crystal; space group; functional; ΔEf [eV atom⁻¹]; measured
perovskite sodium magnesium hydride; -; r2SCAN; -0.3; formation enthalpy -145 kJ/mol (from hydrogen's equilibrium pressures)
AgRb3Se2; R-3c, #167; r²SCAN+rVV10; -1.0; -
Rb2GeTe3; C2/m, #12; r²SCAN+rVV10; -0.7; -
InPt6Ni5; P2/m, #10; r2SCAN; -0.2; -
C7H6O5; P21/c, #14; r²SCAN+rVV10; -0.6; -
InSrSi; C2/m, #12; r2SCAN; -0.5; -
La2Pd3Si; Pmm2; r2SCAN; -0.9; -
ordered Hf0.5Zr1.5Co; Fmm2, #42; r2SCAN; -0.2; -
K3UGe2O8; P-3m1; r²SCAN+U; -2.4; -
Cu2AgBaF8; I-4, #82; r²SCAN+U; -2.2; -
K2Rb2OAt2; I4/mmm, #139; r²SCAN+rVV10; -1.4; -
C9H10BrIO; P-1, #2; r²SCAN+rVV10; -0.1; -
Y4Pt9Al24; P-1; r2SCAN; -1.0; -
InCr3Te3; P63/m; r2SCAN; -0.3; -
Sr2Au5Sn3; Ibam; r2SCAN; -0.6; -
Zn5Au4; C2/m, #12; r2SCAN; -0.2; -